Computed values

compound  symmetry  system  theory  remark  result  experiment
Br4I2Rb2Ti  #12  -  PBEsol  -  volume 34.3 Å³ per atom  -
BaFe2N4O14  C2/c  -  r²SCAN  -  density of states within about 0.4 eV of the Fermi level 0.177 states/eV per atom; spin polarisation near the Fermi level -4.76 %; largest spin moment on one atom 3.749 μB  -
sodium scandium oxide (NaScO2)  #166  -  r²SCAN  doubtful  hole mass (harmonic mean over directions) 0.980 m_e  -
GeMg2O4  #36  with the lattice vectors of Mg2SiO4  HSE06  -  calculated smallest direct gap 6.163 eV  GeMg2O4 (spinel, Fd-3m): optical gap = 5.1 eV (film, spectroscopic ellipsometry)
V4Zr  I4/m  -  LDA  -  density of states within about 0.2 eV of the Fermi level 1.614 states/eV per atom  -
GeSi4  #44  -  r²SCAN  -  calculated band gap 0.66 eV  Si0.8Ge0.2 (alloy, amorphous): optical gap = 1.62 eV (film, hydrogenated (a-Si1-xGex:H), glow discharge)
gadolinium tin oxide (Gd2Sn2O7)  #12  -  PBEsol  -  density 6.106 g/cm³; mean distance to the nearest neighbour 2.015 Å; lattice constant a 6.902 Å; lattice constant b 9.766 Å; lattice constant c 5.463 Å; β of the conventional cell 101.3 °  -
Cd6S5Se  #21  -  HSE06  -  calculated smallest direct gap 1.975 eV  -
Nb-W-Co-Al compound NbW2CoAl2  #51  -  AM05  -  density of states within about 0.4 eV of the Fermi level 0.818 states/eV per atom  -
indium telluride (In2Te)  #63  -  PBEsol  -  volume 29.4 Å³ per atom  -
AlFSe  #2  with the lattice vectors of AlTeF  optPBE-vdW  -  calculated band gap 2.51 eV  -
C20H8N2S4  #4  at 4.5 GPa  HSE06+D3(BJ)  -  calculated band gap 2.15 eV  -
SrCaAu2F8  I422  -  r²SCAN  -  density 6.212 g/cm³; mean distance to the nearest neighbour 2.170 Å; lattice constant a 5.699 Å; lattice constant c 11.09 Å; mean distance from the Au site to its 4 nearest neighbours 2.118 Å  -
wurtzite TeZn  #186  [11-20] axis strained uniaxially by -2%  HSE06  -  calculated band gap 2.12 eV  TeZn (P63mc): band gap = 2.3 eV (nanostructure, micro-photoluminescence of single nanowires at room temperature)
CH7P7O4  #7  -1% isotropic strain within the (100) plane  rVV10  doubtful  hole mass (harmonic mean over directions) 1.573 m_e  -
GeSiTa  #151  -  mBEEF  doubtful: the average over energy may be far from the value at the Fermi level itself, and can even change the other way  density of states within about 0.2 eV of the Fermi level 0.347 states/eV per atom  -